* Pd₁₆Ta₂Ti₉ [Fmm2], far pair: HSE03 density of states within about 0.4 eV of the Fermi level 0.597 states/eV per atom
* Ba₃O₈Pb₅ [I4mm]: r2SCAN meta-GGA (remark: doubtful: it includes the strain energy of another functional's geometry) energy of mixing from PbO and BaO in the P4/nmm structure 2.473 meV/atom
* cotunnite-type SnCl2 [Pnma], Bi substituting for Sn, 12.5% Bi: DFT-LDA net spin moment of the cell 1 μB, largest spin moment on one atom 0.800 μB
* Co₄Ni(100) [C2/m], 3.5 Å film: rev-vdW-DF2+SOC theoretical band gap 0.00 eV
* Ga₈S₂Se₅Te [P1], point defect Cd_Ga (site 6 of 8), 1 in 16: DFT-LDA (remark: doubtful: the moment doesn't fit the electron count, so bands are partly filled on this k-mesh) net spin moment of the cell 0.511 μB, largest spin moment on one atom 0.029 μB
* Sc₂SeTe [R3m], point defect I_Te, 7.69% I: DFT (PBEsol) density of states within about 0.4 eV of the Fermi level 0.486 states/eV per atom
* BaGe₇P₁₂ [R3̄]: DFT (PBEsol) formation energy -0.19 eV per atom
* post-perovskite sodium trifluorozincate, neutral point defect V_Na, 30-atom cell: DD-RSH-CAM theoretical gap between filled and empty levels 0.000 eV, largest spin moment on one atom 0.168 μB
* perovskite O₃RhSm: DFT (PBEsol) volume 11.6 Å³ per atom [observed: volume 11.81 Å³/atom (294 K, diffraction)]
* cobalt phosphosulphide(110) [Pmn2₁], 13.3 Å film: DFT-LDA work function 5.11 eV
* Al₅Co₂NiRu₂(112̄0) [R3̄m], 6.1 Å film: r2SCAN meta-GGA work function 4.81 eV
* Mg2ZnO3 [Ama2], (010) surface, 11.9 Å film: HSE06 hybrid DFT theoretical smallest direct gap 3.744 eV
* A15 wolfram, point defect Zn_W (12-fold site), 1 in 32: r²SCAN+SOC density of states within about 0.4 eV of the Fermi level 0.397 states/eV per atom
* TiNbMoCo [Imm2], (100) surface, 11.1 Å film: DFT-LDA work function 4.32 eV
* Pd₂SnTi₂(0001) [R3̄m], 9.5 Å film: vdW-DF (remark: doubtful: it includes the strain energy of another functional's geometry) surface energy 1.59 J/m²
* C₂SiTa [P4̄m2], point defect Nb_Ta, 1 in 8: LAK density of states within about 0.4 eV of the Fermi level 0.241 states/eV per atom